cuprite (Cu2O) was studied in PBEsol, where its a-axis lattice constant equals 4.226 Å, its ρ_calc equals 6.298 g/cm³, its mean nearest-neighbour distance equals 1.830 Å and its minimum distance between any two atoms equals 1.830 Å. In the lab, it shows a = 4.26 Å (cubic) and a density of 6 g/cm³ (cubic, 298 K). Within r²SCAN, Cl replacing Se in orthorhombic ZrSSe (space group Imma, #74) (1 in 8) is found to have an a-axis lattice constant of 7.419 Å, a unit cell dimension b of 7.658 Å, a c-axis lattice parameter of 10.57 Å, an avg. dopant–NN distance (3 neighbors) of 2.734 Å and a ΔV_atom/V_atom of -0.823 %. Within rev-vdW-DF2, Sb4Se3Te3 (space group P-1) is found to have an a-axis lattice constant of 4.189 Å, a unit cell dimension b of 7.265 Å and a c-axis lattice parameter of 10.14 Å. Within PBEsol, Ga replacing Al (site 1 of 2) in monoclinic In5Al2P7 (space group Cm, #8) (1 in 6) is found to have an a-axis lattice constant of 7.052 Å, a unit cell dimension b of 4.071 Å, a c-axis lattice parameter of 23.42 Å, an avg. dopant–NN distance (4 neighbors) of 2.425 Å and a ΔV_atom/V_atom of -0.011 %. Within PBEsol, tetragonal Zr2AgCuSi4 (space group P-4m2, #115) is found to have an a-axis lattice constant of 3.719 Å and a c-axis lattice parameter of 9.156 Å. monoclinic Ga3Se2S (space group Cm, #8) was studied in PBE+D3(BJ), where its a-axis lattice constant equals 19.03 Å, its unit cell dimension b equals 3.725 Å, its c-axis lattice parameter equals 9.007 Å, its ρ_calc equals 4.669 g/cm³, its mean nearest-neighbour distance equals 2.416 Å and its angle β between the conventional lattice vectors a and c equals 117.2 degrees. A (001)-cut slab of MoPt (about 10 Å thick ({10-10} on the underlying hexagonal axes)) was studied in LDA, where its a-axis lattice constant equals 2.708 Å, its unit cell dimension b equals 4.437 Å, its mean nearest-neighbour distance equals 2.670 Å and its separation of the outermost nuclei along the surface normal equals 7.822 Å. Within PBE+D3(BJ), trigonal InGa3TeSe3 (space group P3m1, #156) (under +2% of biaxial strain in the (0001) plane (on the ordered crystal's own axes)) is found to have an a-axis lattice constant of 3.984 Å and a c-axis lattice parameter of 16.04 Å. Within PBEsol, Zn replacing Li in orthorhombic CsLi2Cl3 (space group Cmcm, #63) (1 in 8) is found to have an a-axis lattice constant of 9.646 Å, a unit cell dimension b of 11.69 Å, a c-axis lattice parameter of 5.832 Å, an avg. dopant–NN distance (4 neighbors) of 2.563 Å and a ΔV_atom/V_atom of 4.599 %. SnSi3 (space group C2/m) was studied in r²SCAN, where its a-axis lattice constant equals 8.070 Å, its unit cell dimension b equals 8.103 Å, its c-axis lattice parameter equals 6.955 Å, its ρ_calc equals 3.620 g/cm³, its mean nearest-neighbour distance equals 2.411 Å and its angle β between the conventional lattice vectors a and c equals 125.0 degrees. Within rev-vdW-DF2, trigonal ordered BiTe0.5Se0.5 (space group P3m1, #156) is found to have an a-axis lattice constant of 4.356 Å and a c-axis lattice parameter of 23.54 Å. Within PBE, orthorhombic ordered Sn0.5Ge0.5O2 (space group Pmn2_1, #31) is found to have an a-axis lattice constant of 3.084 Å, a unit cell dimension b of 9.312 Å, a c-axis lattice parameter of 4.617 Å, a ρ_calc of 6.396 g/cm³, a mean nearest-neighbour distance of 1.955 Å and a minimum distance between any two atoms of 1.902 Å. As substituting for Se in SnPtS3Se (space group P3m1) (under -0.8% of biaxial strain in the (0001) plane (on the ordered crystal's own axes), 1 in 4) was studied in PBE+D3(BJ), where its a-axis lattice constant equals 3.618 Å, its c-axis lattice parameter equals 11.22 Å, its avg. dopant–NN distance (3 neighbors) equals 2.709 Å and its ΔV_atom/V_atom equals 0.787 %. As replacing S in monoclinic Hg3S2Te (space group C2, #5) (1 in 8) was studied in PBE+D3(BJ), where its a-axis lattice constant equals 7.612 Å, its unit cell dimension b equals 4.161 Å, its c-axis lattice parameter equals 9.820 Å, its avg. dopant–NN distance (2 neighbors) equals 2.537 Å and its ΔV_atom/V_atom equals -1.219 %. tetragonal TiRu2 (space group I4_1/amd, #141) was studied in PBEsol, where its a-axis lattice constant equals 3.791 Å, its c-axis lattice parameter equals 23.45 Å, its ρ_calc equals 9.853 g/cm³, its mean nearest-neighbour distance equals 2.615 Å and its minimum distance between any two atoms equals 2.579 Å. Within PBEsol, rhombohedral MgAu2PbSn2 (space group R3m, #160) is found to have an a-axis lattice constant of 4.596 Å and a c-axis lattice parameter of 23.89 Å. Ga2BiSe4 (space group P4/nnc) was studied in r²SCAN, where its a-axis lattice constant equals 7.877 Å and its c-axis lattice parameter equals 12.64 Å. Within PBEsol, Al3P2As (space group Imm2) is found to have an a-axis lattice constant of 3.916 Å, a unit cell dimension b of 11.74 Å, a c-axis lattice parameter of 5.535 Å, a ρ_calc of 2.841 g/cm³, a mean nearest-neighbour distance of 2.381 Å and a minimum distance between any two atoms of 2.369 Å. tetragonal Rh2Cu (space group I4/mcm, #140) was studied in PBE, where its a-axis lattice constant equals 6.026 Å, its c-axis lattice parameter equals 4.587 Å, its ρ_calc equals 10.74 g/cm³, its mean nearest-neighbour distance equals 2.453 Å and its minimum distance between any two atoms equals 2.294 Å. Within PBE, PtAuSn8 (space group C222) is found to have an a-axis lattice constant of 6.558 Å, a unit cell dimension b of 11.73 Å, a c-axis lattice parameter of 6.614 Å, a ρ_calc of 8.758 g/cm³, a mean nearest-neighbour distance of 2.838 Å and a minimum distance between any two atoms of 2.827 Å. cubic CoAuCuIn (space group F-43m, #216) was studied in LDA, where its a-axis lattice constant equals 6.081 Å. Within PBEsol, Zn substituting for Ga (site 1 of 2) in InGa2Al3As6 (space group Pm) (1 in 4) is found to have an a-axis lattice constant of 7.030 Å, a unit cell dimension b of 4.041 Å, a c-axis lattice parameter of 9.991 Å, an avg. dopant–NN distance (4 neighbors) of 2.447 Å and a ΔV_atom/V_atom of -0.509 %. Within PBEsol, hexagonal PdRuSi (space group P-62m, #189) is found to have an a-axis lattice constant of 6.242 Å, a c-axis lattice parameter of 3.671 Å, a ρ_calc of 9.475 g/cm³, a mean nearest-neighbour distance of 2.406 Å and a Ru–neighbour distance averaged over the 4 closest atoms of 2.397 Å. Al replacing Ge in monoclinic Ca4GeN4 (space group P2_1/c, #14) (1 in 4) was studied in PBEsol, where its a-axis lattice constant equals 9.170 Å, its unit cell dimension b equals 5.981 Å, its c-axis lattice parameter equals 11.08 Å, its avg. dopant–NN distance (4 neighbors) equals 1.920 Å and its ΔV_atom/V_atom equals -0.060 %. NbSiAs (space group P4/nmm) was studied in PBEsol, where its a-axis lattice constant equals 3.475 Å, its c-axis lattice parameter equals 7.877 Å, its ρ_calc equals 6.840 g/cm³, its mean nearest-neighbour distance equals 2.595 Å and its minimum distance between any two atoms equals 2.457 Å. Measurements on it find a = 3.491, c = 7.899 Å (diffraction). Within PBEsol, InScO3 (space group R32) is found to have an a-axis lattice constant of 5.408 Å and a c-axis lattice parameter of 14.47 Å. orthorhombic Ti2HfCN2 (space group Immm, #71) was studied in r²SCAN, where its a-axis lattice constant equals 3.087 Å, its unit cell dimension b equals 4.423 Å and its c-axis lattice parameter equals 9.235 Å. Within PBE+D3(BJ), Se substituting for Te (site 2 of 3) in BiTe (space group P-3m1) (5.56% Se) is found to have an a-axis lattice constant of 4.407 Å, a c-axis lattice parameter of 23.63 Å, an avg. dopant–NN distance (3 neighbors) of 2.923 Å and a ΔV_atom/V_atom of -1.092 %. Cd replacing Ga in orthorhombic InGaAlP3 (space group C222_1, #20) (1 in 4) was studied in PBEsol, where its a-axis lattice constant equals 5.580 Å, its unit cell dimension b equals 16.99 Å, its c-axis lattice parameter equals 5.622 Å, its avg. dopant–NN distance (4 neighbors) equals 2.507 Å and its ΔV_atom/V_atom equals 1.549 %. monoclinic CdBiO2Cl (space group P2_1/m, #11) was studied in PBE+D3(BJ), where its a-axis lattice constant equals 6.092 Å, its unit cell dimension b equals 4.198 Å, its c-axis lattice parameter equals 7.605 Å, its ρ_calc equals 6.759 g/cm³, its mean nearest-neighbour distance equals 2.260 Å and its angle β between the conventional lattice vectors a and c equals 100.8 degrees. When CdBiO2Cl (P21/m) is measured, a = 7.588, b = 4.14, c = 6.059 Å (293 K, powder X-ray diffraction, on the paper's own axes). hexagonal Sc3Al (space group P6_3/mmc, #194) was studied in r²SCAN, where its a-axis lattice constant equals 6.312 Å and its c-axis lattice parameter equals 5.042 Å. Within PBE, trigonal Ga2AlN3 (space group P3m1, #156) is found to have an a-axis lattice constant of 3.182 Å and a c-axis lattice parameter of 7.795 Å.